Comparing methods with experiment: lattice constant a

CsCl-type PdMg
- expt.: 3.17 Å (B2)
- expt.: 3.12 Å (B2)
- calculated, DFT (PBE): 3.188 Å
- calculated, r2SCAN meta-GGA: 3.155 Å
- calculated, DFT (PBEsol): 3.143 Å

Cu2FeGeSe4 (I-42m)
- expt.: 5.601 Å
- expt.: 5.591 Å (tetragonal)
- expt.: 5.601 Å (tetragonal)
- calculated, r2SCAN meta-GGA: 5.607 Å

Nb3Sb (Pm-3n)
- expt.: 5.26 Å (diffraction)
- expt.: 5.263 Å (β-W)
- calculated, DFT (PBE): 5.292 Å
- calculated, DFT (PBEsol): 5.236 Å
- calculated, r2SCAN meta-GGA: 5.278 Å
- calculated, DFT-LDA: 5.203 Å

ZnO (F-43m)
- expt.: 4.47 Å (zinc-blende)
- expt.: 4.463 Å (zinc blende)
- calculated, DFT (PBEsol): 4.559 Å
- calculated, rev-vdW-DF2: 4.594 Å
- calculated, DFT (PBE): 4.619 Å
- calculated, HSE06 hybrid DFT: 4.57 Å
- calculated, r2SCAN meta-GGA: 4.563 Å
- calculated, DFT-LDA: 4.496 Å
- calculated, PBE+D3(BJ): 4.585 Å

Pd3In7 (Im-3m)
- expt.: 9.428 Å (Ru3Sn7 type, grown from In flux, powder XRD)
- expt.: 9.432 Å (single crystal, single-crystal X-ray diffraction)
- calculated, r2SCAN meta-GGA: 9.512 Å

UOS (P4/nmm)
- expt.: 3.843 Å (diffraction)
- expt.: 3.84 Å (PbFCl type)
- expt.: 3.836 Å (100 K, diffraction)
- calculated, DFT (PBEsol): 3.74 Å

chalcopyrite ZnSiP2 (I-42d)
- expt.: 5.4 Å
- expt.: 5.399 Å (chalcopyrite, single crystal, 298 K, mean of two crystals)
- expt.: 5.399 Å (chalcopyrite, single crystal X-ray diffraction)
- calculated, optB88-vdW: 5.416 Å
- calculated, DFT (PBEsol): 5.356 Å
- calculated, vdW-DF2: 5.534 Å
- calculated, AM05: 5.359 Å
- calculated, DFT-LDA: 5.305 Å
- calculated, r²SCAN+D4: 5.357 Å
- calculated, PBE0: 5.399 Å
- calculated, DFT (PBE): 5.419 Å

LiBC (P63/mmc)
- expt.: 2.75 Å (Rietveld refinement of powder diffraction)
- expt.: 2.751 Å (hexagonal layered, ordered B-C layers, 300 K, x-ray powder diffraction)
- expt.: 2.75 Å (hexagonal layered, ordered B-C layers, x-ray diffraction)
- calculated, DFT (PBEsol): 2.74 Å
- calculated, r2SCAN meta-GGA: 2.74 Å
- calculated, DFT (PBE): 2.749 Å

LaCoGe3 (I4mm)
- expt.: 4.35 Å (diffraction)
- expt.: 4.351 Å (tetragonal BaNiSn3 type, 300 K, powder X-ray diffraction)
- calculated, DFT-LDA: 4.268 Å
- calculated, HSE06 hybrid DFT: 4.325 Å
- calculated, rev-vdW-DF2: 4.346 Å
- calculated, DFT (PBEsol): 4.302 Å
- calculated, DFT (PBE): 4.366 Å
- calculated, vdW-DF2: 4.531 Å
- calculated, PBE0: 4.317 Å
- calculated, r2SCAN meta-GGA: 4.342 Å

KBiF6 (Ia-3)
- expt.: 10.34 Å (diffraction)
- calculated, DFT (PBE): 10.64 Å

LaAgOSe (P4/nmm)
- expt.: 4.125 Å
- calculated, DFT (PBEsol): 4.09 Å
- calculated, HSE06 hybrid DFT: 4.129 Å
- calculated, r2SCAN meta-GGA: 4.129 Å

ZrVGe (I4/mmm)
- expt.: 3.754 Å (powder X-ray diffraction)
- expt.: 3.75 Å
- calculated, r2SCAN meta-GGA: 3.735 Å